Computed values

Within DFT (PBE), VWSi in F-43m is found to have a magnetization M of 0.4 μB/atom.
Within PBE+U, cubic perovskite potassium vanadium trifluoride (remark: not the ground state) is found to have a magnetization M of 0.6 μB/atom.
vanadium(II) chloride in Fm-3m was studied in DFT (PBE), where its magnetization M equals 1.0 μB/atom.
cubic VFeSb (using the NbFeSb cell parameters) was studied in DFT (LDA), where its magnetization M equals 0.0 μB/atom.
Within DFT (PBEsol), cobalt(II) telluride in P6_3/mmc (using the RhTe cell parameters) (remark: doubtful) is found to have a magnetization M of 0.0 μB/atom.
D022 VPt3 was studied in WC, where its magnetization M equals 0.1 μB/atom. As measured, it has a saturation moment per atom of 0.025 μB (4.2 K, high-field magnetization to 150 kOe).
Within DFT (PBEsol), TaNiSi in F-43m (on the lattice of HfNiSi) is found to have a magnetization M of 0.0 μB/atom.
Within DFT (LDA), TiCu intermetallic in Pmma is found to have a magnetization M of 0.0 μB/atom.